When foordite (tin niobate) (structure from r2SCAN relaxation) is calculated with evGW0, the computed minimum vertical gap between the valence and conduction bands is 3.42 eV.
We ran vdW-DF2 on Heusler Co2TiAl and found that its spin magnetic moment of Co is 0.64 Bohr magnetons. When Co2TiAl (Fm-3m) is measured, the ordered moment is 0.35 μB (for Co).
When calcium metatantalate (CaTa2O6) (space group #62) is calculated with PBEsol, the static relative permittivity is 39. In experiments on CaTa2O6 (phase not stated), the static permittivity is 21.2 (ceramic, sintered at 1600 C).
We ran OFR2 on Sm4GaSbS9 (space group #41) and found that its volume per atom is 22 Å^3/atom. When Sm4GaSbS9 (Aea2) is measured, the volume is 22.52 Å³/atom (293 K, diffraction).
When theta-iron carbide is calculated with PBE+D3, the formation energy from the elements is 0.0 eV per atom. Measurements on Fe3C (Pnma) find a formation enthalpy of 5 kcal/mol (298 K).
We ran PBE0 on Tl2TeI6 (space group #14) and found that its volume per atom is 44 Å^3/atom. Measurements on it find a volume of 40.12 Å³/atom (diffraction).
We ran PBE0 on α-tin and found that its volume per atom is 35 Å^3/atom. When it is measured, the volume is 34.19 Å³/atom (diffraction).
When half-Heusler YNiSb is calculated with LDA, the volume per atom is 20 Å^3/atom. When it is measured, the volume is 20.96 Å³/atom (diffraction).
When sodium ferrite (NaFeO2) (space group #33) is calculated with PBE, the a is 5.728 angstrom, the b lattice parameter is 7.074 angstrom and the cell parameter along the c axis is 5.458 angstrom. As measured, it has a = 5.672, b = 7.136, c = 5.377 Å (diffraction, on the paper's own axes).
When inverse Heusler Fe2CoGa is calculated with PET-OMat (a learned potential that was trained on PBE), at its own relaxed structure and not DFT's, the volume per atom is 12 Å^3/atom. In experiments on Fe2CoGa (Fm-3m), the volume is 11.99 Å³/atom (diffraction).
When Os (space group P63/mmc) is calculated with HSE06+D3, the a is 2.705 angstrom and the cell parameter along the c axis is 4.254 angstrom. When it is measured, a = 2.73, c = 4.31 Å.
We ran r2SCAN on A15-type V3Ge and found that its energy required to separate the solid into free neutral atoms is 4.84 eV per atom.
We ran PET-OMat (a learned potential that was trained on PBE), at its own relaxed structure and not DFT's on cobalt monoboride (CoB) (space group #62) and found that its formation energy from the elements is -0.4 eV per atom.
We ran PBEsol on KBOC (K3B6O10Cl) (space group #160) and found that its a is 10.068 angstrom and its cell parameter along the c axis is 8.900 angstrom. As measured, it has a = 10.062, c = 8.836 Å (X-ray diffraction).
When α-Al2O3 (space group R-3c) (on the r2SCAN structure) is calculated with r2SCAN with independent particles and r2SCAN's gap, at long wavelengths, the refractive index is 1.74 and the birefringence is 0.0109. When it is measured, the refractive index is 1.768 (sapphire, single crystal, at 589.29 nm, 298 K) and the size of the birefringence is 0.008 (corundum, single crystal, visible).
We ran r2SCAN, with HSE06's ε∞ on thiospinel zinc thiochromite and found that its frequency of the highest optical mode at Γ with LO–TO splitting is 395 1/cm.
When YCo3B2 (space group #191) is calculated with HSEsol, the a is 5.023 angstrom and the cell parameter along the c axis is 2.911 angstrom. As measured, it has a = 5.032, c = 3.025 Å (X-ray diffraction).
We ran LDA on chalcopyrite AgGaS2 (space group I-42d) and found that its C33 is 95.2 GPa, its C44 is 29.8 GPa and its C66 is 39.1 GPa. In experiments on AgGaS2 (I-42d), the C33 is 75.1 GPa (chalcopyrite), the C44 is 24.1 GPa (chalcopyrite, Brillouin scattering) and the C66 is 30.8 GPa (tetragonal, single crystal, 298 K).
When ytterbium (Yb) (space group #225) is calculated with PBEsol, the volume per atom is 33 Å^3/atom. In the lab, Yb (P63/mmc) shows a volume of 41.63 Å³/atom (diffraction).
We ran BLYP on PbFCl-type bismuth oxide bromide (remark: it relaxed far from the starting structure; the highest polar mode's) and found that its ωTO(Γ) is 464 1/cm.
When chalcopyrite copper iron sulfide is calculated with PBE, the formation energy from the elements is -0.4 eV per atom. When it is measured, the formation enthalpy is -194 kJ/mol, or -0.502 eV per atom (at 298.15 K, from equilibrium measurements).
When yttrium orthovanadate (YVO4) (space group #141) is calculated with SCAN, the formation energy from the elements is -3.3 eV per atom.
We ran r2SCANh on molybdenum oxydichloride (MoOCl2) (space group #12) and found that its volume per atom is 20 Å^3/atom.
We ran r2SCAN+D3 on tetragonal spinel trimanganese tetraoxide (remark: D3 may have made this false; with HSE06's ε∞) and found that its frequency of the highest optical mode at Γ with LO–TO splitting is 712 1/cm.